First-principles data

We ran r2SCAN+D3(BJ) on W3S2Se4 (P3m1) (+1% uniaxial strain along [11-20]) and found that its computed smallest direct gap is 0.795 eV. When B-Ta₂O₅ (+1% biaxial strain parallel to (001)) is calculated with HSE06, the computed smallest direct gap is 4.759 eV, the strain energy is 1.975 meV atom⁻¹ and the average in-plane stress (tensile positive) is 2.897 GPa. In the lab, unstrained Ta2O5 (Amm2) shows a band gap of 4.0 eV (powder, diffuse reflectance). We ran rev-vdW-DF2 on N (C2/m) and found that its computed smallest direct gap is 7.301 eV. In the lab, N2 (Pa-3) shows an optical gap of 8.5 eV (film, 6 K, VUV absorption). When SO₂ (Aea2) (at 0.5 gigapascals) is calculated with DD-PBE0, the computed smallest direct gap is 7.550 eV. We ran revM11 on Rb₂In₂As₂O (C2/m) and found that its computed smallest direct gap is 5.569 eV and its median energy of optical excitations is 9.107 eV. We ran PBEsol on LiZnCdGaSe₄ (I4̄) (+1.5% biaxial strain parallel to (110)) and found that its computed smallest direct gap is 1.368 eV. When CH₄ (I4̄3m) (at 0.5 gigapascals) is calculated with r2SCAN, the computed smallest direct gap is 8.598 eV. We ran HSE06 on KFeAlH₆ (P312) and found that its computed smallest direct gap is 3.565 eV.